At the WC level, CdSnSe2 (P4/mmm, no. 123) shows a density of states within about 0.2 eV of the Fermi level of 0.192 states/eV per atom.
At the HSE06 hybrid DFT level, Cs5F4Cl (C2/m, no. 12) (remark: without LO-TO splitting) shows a highest zone-center phonon frequency of 189 cm-1.
At the DFT-LDA level, MgGe2S2Se (Immm, no. 71) shows a hole mass (harmonic mean over directions) of 0.127 m_e.
According to LDA+SOC, L12 PdAu3 (Pm-3m) (remark: doubtful: it includes the strain energy of another functional's geometry) has a formation energy of 0.0 eV/atom. Experiment gives PdAu3 (alloy, Fm-3m) a formation enthalpy of -0.082 eV/atom (298 K, direct reaction calorimetry).